Zn$_3$Rb$_2$N$_2$Te [P6/mmm, No. 191] by MACE-MPA-0 (machine-learned potential) -> ΔE$_f$ -0.2 eV atom⁻¹
HfZr$_3$O$_8$ [P4/mmm, No. 123], at a pressure of 1.5 GPa by PBE+rVV10L (remark: doubtful) -> hole effective mass (harmonic mean over directions) 0.714 m_0
HgMgAsBr [P3m1, No. 156] by LDA -> ΔE$_f$ -0.5 eV atom⁻¹
ThSi [P63/mmc], +1.5% uniaxial strain along [0001] by r²SCAN -> lowest Γ-point phonon frequency excluding acoustic modes (imaginary reported as negative) 66.80 cm⁻¹
tetragonal lead titanium oxide [P4mm, No. 99] by PBE -> hole effective mass (harmonic mean over directions) 0.457 m_0
AuGa3 [Pm-3n], at 10 GPa by PBE -> volume 16 A^3/atom
InBN$_2$ [R3m, No. 160] by r²SCAN -> calculated bandgap energy 1.2 eV
SrCaCd4Sb4 [P-3m1], -1% biaxial strain in the (0001) plane by PBEsol -> calculated bandgap energy 0.2 eV
Zn$_9$Co$_2$Ca [P6/mmm, No. 191], biaxial ε$_∥$ = -3.6%, (0001) plane by PBEsol -> total energy per atom referenced to zero strain 16.22 meV/atom, mean in-plane normal stress in the tension-positive convention -4.015 GPa
VMnLiF$_6$ [P4$_2$nm, No. 102] by r²SCAN -> mean density of states in a window of roughly ±0.4 eV centred on E$_F$ 0.371 states/eV per atom, spin polarisation near the Fermi level 100 %, maximum local spin moment 4.575 μ_B
cubic Laves phase Ni$_2$Ca, biaxial ε$_∥$ = -1.2%, (001) plane by PBE -> volume 15 A^3/atom
Hf$_2$BaSrO$_6$ [P4/mmm, No. 123] by CHGNet 0.3.0 (machine-learned potential) -> volume 15 A^3/atom
Cd$_4$SSe$_2$Te [Pm, No. 6] by HSEsol -> calculated bandgap energy 1.2 eV
Ga$_8$TeSe$_7$ [P3m1, No. 156], biaxial ε$_∥$ = -0.8%, (0001) plane by PBE+D3(BJ) -> hole effective mass (harmonic mean over directions) 0.270 m_0, total energy per atom referenced to zero strain 1.214 meV/atom, mean in-plane normal stress in the tension-positive convention -0.879 GPa
Ti$_2$WHfC$_4$ [C2/m, No. 12], [100], [010] shear strain component = +5.4% by PBE -> mean density of states in a window of roughly ±0.2 eV centred on E$_F$ 0.308 states/eV per atom, total energy per atom referenced to zero strain 21.78 meV/atom, shear stress τ 11.99 GPa
MoTiS$_3$Se [P3m1, No. 156] by HSE06 -> calculated bandgap energy 0.0 eV
PbSiGe$_2$ [P3m1, No. 156] by PBEsol -> electronic density of states at the Fermi level N(E$_F$) 0.231 states/eV per atom, avg. Fermi velocity v$_F$ 4.350 10⁵ m/s
Ru5Ni2Pt [Pm], at 6 GPa by PBE -> mean density of states in a window of roughly ±0.2 eV centred on E$_F$ 1.291 states/eV per atom
In$_6$ZrBa [P4/mmm, No. 123] by LDA -> mean density of states in a window of roughly ±0.2 eV centred on E$_F$ 0.490 states/eV per atom
metallic silver by PBE -> mean density of states in a window of roughly ±0.2 eV centred on E$_F$ 0.275 states/eV per atom, avg. Fermi velocity v$_F$ 13.90 10⁵ m/s, G$_{VRH}$ 27.84 GPa, Hill-averaged Young's modulus 75.81 GPa, elastic stiffness coefficient c$_{11}$ 111.3 GPa, elastic stiffness coefficient c$_{12}$ 81.31 GPa; vs experimental value: shear modulus 30.3 GPa (fcc), Young's modulus 82.7 GPa (isotropic), C11 124 GPa (single crystal, 300 K), C12 93.4 GPa (fcc, 298 K)
hexagonal erbium disilicide, biaxial ε$_∥$ = -1%, (0001) plane by r²SCAN -> net magnetic moment μ 0.9 μ_B/atom
CuLiCl$_2$ [P4/mmm, No. 123] by SevenNet-l3i5 (machine-learned potential) -> compression modulus 44 GPa
Ga$_3$InSe$_3$S [P3m1, No. 156] by PBE+D3(BJ) -> lattice constant a 3.787 Å, unit-cell parameter c 15.96 Å, D$_{calc}$ 4.968 g/cm³, average nearest-neighbor distance 2.484 Å, smallest first-neighbour distance of sulfur 2.405 Å, longest S bond length in the first coordination shell 2.405 Å
GaMo [Cmcm, No. 63] by r²SCAN -> D$_{calc}$ 9.142 g/cm³, average nearest-neighbor distance 2.587 Å, lattice constant a 2.737 Å, lattice parameter b 10.05 Å, unit-cell parameter c 4.377 Å, ⟨d⟩ from the Ga site to its 2 NNs 2.593 Å